Computed values

We ran r²SCAN on C4Nb5Mo3 (#8) and found that its average volume per atom is 13.5 Å³/atom.

Experimentally, YSb (Fm-3m) has a volume of 29.28 Å³/atom (diffraction). We ran BLYP on yttrium antimonide (#194) (remark: doubtful: it relaxed to a cell whose proportions differ from the given one's by over 8%) and found that its average volume per atom is 31.8 Å³/atom.

When BSi2As (#122) (+0.75% biaxial strain in the (001) plane) is calculated with r²SCAN, the average volume per atom is 16.4 Å³/atom.

We ran GAM on Hg3ZnS4 (I-42m) and found that its average volume per atom is 26.0 Å³/atom.

When RbKZnO2 (I4mm) is calculated with MACE-MPA-0 (machine-learned potential), the average volume per atom is 23.2 Å³/atom.

As measured, Cu2HgSnSe4 (I-42m) has a volume of 24.25 Å³/atom (diffraction). When stannite Cu2HgSnSe4 (#121) is calculated with HSE, the average volume per atom is 24.9 Å³/atom.

In experiments on unstrained Ba3V2O8 (R-3m), the volume is 15.88 Å³/atom (diffraction). We ran GGA-PBEsol on palmierite-type barium orthovanadate (-0.75% uniaxial strain along [1-100]) and found that its average volume per atom is 15.4 Å³/atom.

When InGaAl2N3Sb (#6) is calculated with PET-MAD-S 1.6 (machine-learned potential), the average volume per atom is 16.9 Å³/atom.

When Ca2PtNi3 (#166) is calculated with PET-OMat-S (machine-learned potential), the average volume per atom is 16.3 Å³/atom.

When SnHgS2 (P3m1) is calculated with r²SCAN, the average volume per atom is 27.8 Å³/atom.

We ran r2SCAN+SOC on NbW2AlN4 (#156) and found that its average volume per atom is 11.7 Å³/atom.

When Rb2HfCl4Br2 (I4/mmm) is calculated with r²SCAN, the average volume per atom is 31.2 Å³/atom.

We ran BEEF-vdW on Ag2SbAlSe4 (I-4) and found that its average volume per atom is 29.2 Å³/atom.

When La3InS (Pm-3m) is calculated with r2SCAN-L, the average volume per atom is 33.3 Å³/atom.

We ran GGA-PBEsol on MgSe2 (#166) (+1.2% biaxial strain in the (0001) plane) and found that its average volume per atom is 25.0 Å³/atom.

When zirconium ditelluride (#166) (+1.2% uniaxial strain along [11-20]) is calculated with rVV10, the average volume per atom is 32.6 Å³/atom.

We ran GGA-PBEsol on Y3Co2Ga (#123) (-1.5% biaxial strain in the (001) plane) and found that its average volume per atom is 19.2 Å³/atom.

When Ir7In (Fm-3m) is calculated with GGA-PBEsol, the average volume per atom is 14.6 Å³/atom.

When Nd2Ni2GeSi (#187) is calculated with PET-OMat-S (machine-learned potential), the average volume per atom is 20.0 Å³/atom.

When RaSnF6 (R-3) (at 12 GPa) is calculated with vdW-DF-cx, the average volume per atom is 12.9 Å³/atom.

We ran DFT-LDA on MgCa3O4 (#65) and found that its average volume per atom is 12.2 Å³/atom.

When cesium hexafluoroiodate(V) (#166) is calculated with GGA-PBEsol (remark: doubtful: two programs disagree under PBEsol), the average volume per atom is 20.9 Å³/atom.

When MgScNi4 (#216) is calculated with MACE-MPA-0 (machine-learned potential), the average volume per atom is 13.4 Å³/atom.

When Ti4HfC4 (#87) is calculated with GFN1-xTB (tight binding), the average volume per atom is 11.4 Å³/atom.